Calculated properties

formula  symmetry  theory  remark  mean atomic volume [A^3/atom]  measured
Td-WTe₂  -  optB86b-vdW  -  26.0  -
CaZn2P2  P-3m1  DFT (LDA)  -  17.9  volume 19.31 Å³/atom (diffraction)
Sc₅Sn₃  P6₃/mcm  rVV10  -  23.7  volume 22.85 Å³/atom (diffraction)
cubic CaZrO₃  -  r2SCAN+D3  -  13.8  volume 12.99 Å³/atom (diffraction)
VOCl  Pmmn  BLYP  it relaxed far from the starting structure  29.3  volume 16.44 Å³/atom (diffraction)
HgF  I4/mmm  DFT-HSE06  -  20.0  volume 18.25 Å³/atom (diffraction)
Be₄B  P4/nmm  r2SCAN, at 300 K with vibrations  -  8.0  volume 8.00 Å³/atom (diffraction)
KCu₄AsS₄  P2₁  rVV10  -  20.0  volume 19.65 Å³/atom (293 K, diffraction)
cubic CsPbCl3  Pm-3m  RPBE  -  40.2  volume 35.22 Å³/atom (diffraction)
C  Fd3̄m  r2SCAN+D3  -  5.6  volume 5.67 Å³/atom (diffraction)
tetragonal Mo₅Si₃  I4/mcm  r2SCAN+D4  -  14.1  volume 14.17 Å³/atom (diffraction)
Na₂In₂GeSe₆  Cc  DFT-PBE  -  30.5  volume 28.33 Å³/atom (293 K, diffraction)
olivine-type BeAl₂O₄  -  vdW-DF-cx  -  8.2  volume 8.12 Å³/atom (298 K, diffraction)
MoI₂  Cmce  revPBE+D3  -  32.8  volume 34.64 Å³/atom (diffraction)
1T-VSe2  P-3m1  r2SCAN0  -  22.4  -
alpha-KHF₂  I4/mcm  DFT-HSE06  -  13.8  volume 13.68 Å³/atom (diffraction)
forsterite (Mg₂SiO₄)  -  MS2  -  10.3  volume 10.37 Å³/atom (diffraction)
ZrS₃  P2₁/m  RPBE  -  26.2  -
cubic CdF₂  -  OFR2  -  12.9  volume 13.03 Å³/atom (diffraction)
hexagonal FeGe  P6/mmm  revPBE+D3  -  13.8  FeGe (P213): volume 12.89 Å³/atom (diffraction)
tetragonal BiOI  P4/nmm  rVV10  -  25.6  volume 24.16 Å³/atom (diffraction)
tetragonal Mn₂Sb  -  optB88-vdW  -  16.5  volume 18.17 Å³/atom (diffraction)
C15 HfCo₂  Fd3̄m  PBE0  -  14.9  volume 13.68 Å³/atom (diffraction)
NaBrO₃  P2₁3  LAK  -  14.6  volume 15.09 Å³/atom (diffraction)
K2Mo2O7  P-1  DFT-PBEsol  -  15.8  volume 15.79 Å³/atom (diffraction)
colquiriite-type LiSrAlF₆  -  PBE+D3  -  12.9  -
Ba3P3O10Cl  Pca21  AM05  -  16.8  volume 16.64 Å³/atom (293 K, diffraction)
orthorhombic SiP  -  B3LYP  it relaxed far from the starting structure  36.7  volume 20.64 Å³/atom (293 K, diffraction)
orthorhombic BaZn₂As₂  -  vdW-DF-cx  -  22.6  volume 23.19 Å³/atom (diffraction)
B2 PdIn  -  r2SCAN+D3  -  17.1  -
BaLa₂In₂Se₇  Pbam  PBE+D3  -  27.1  -
MgGa₂S₄  C2/c  HSEsol  -  20.6  volume 20.81 Å³/atom (diffraction)